Calculated properties

* Sn₅ZnO₆ [#25]: PBE+D3 calculated electronic band gap 0.2 eV
* ordered Al₁.₅Ga₀.₅O₃ [#146], at 8 GPa: HSEsol calculated electronic band gap 7.0 eV [experiment: Al1.5Ga0.5O3 (alloy, R-3c): band gap = 7.88 eV (film, XPS energy-loss onset)]
* MgZn₂O₃ [#156], +1.5% biaxial strain in the (0001) plane: PW91 calculated electronic band gap 1.2 eV [experiment: MgZn2O3 (alloy, P63mc): band gap = 3.99 eV (film, optical transmission)]
* Ti₂Ni [#227], at 6 GPa: PBEsol calculated electronic band gap 0.0 eV
* ordered Ta₀.₂₅Nb₀.₇₅O₂ [#65], +2% biaxial strain in the (001) plane: PBE calculated electronic band gap 0.0 eV
* SrBaTi2O6 [P4/mmm]: PBE0 calculated electronic band gap 4.0 eV [experiment: Ba0.5Sr0.5TiO3 (alloy, Pm-3m): optical gap = 3.2 eV (film, spin-coated at 8000 rpm on Si(100), annealed 850 C, reflectance Tauc plot)]
* In2Al3P2As3 [Cm], +1.6% uniaxial strain along [001]: PBE+D3(BJ) calculated electronic band gap 0.9 eV
* ordered GaP₀.₅As₀.₅ [#156], +2.4% biaxial strain in the (0001) plane: PBE+D3 calculated electronic band gap 0.5 eV [experiment: unstrained GaP0.5As0.5 (alloy, F-43m): band gap = 2.0 eV (300 K)]